Simulation summary

[mBEEF] cadmium aluminum selenide (CdAl2Se4) (P-42m): calculated lowest direct band-gap energy E_dir = 2.417 eV [measured: CdAl2Se4 (I-4): band gap = 3.08 eV (13 K, optical energy gap)]
[HSE06] In4AlSb3As2 (Imm2): calculated lowest direct band-gap energy E_dir = 0.461 eV, hole effective mass (harmonic mean over directions) = 0.081 m_0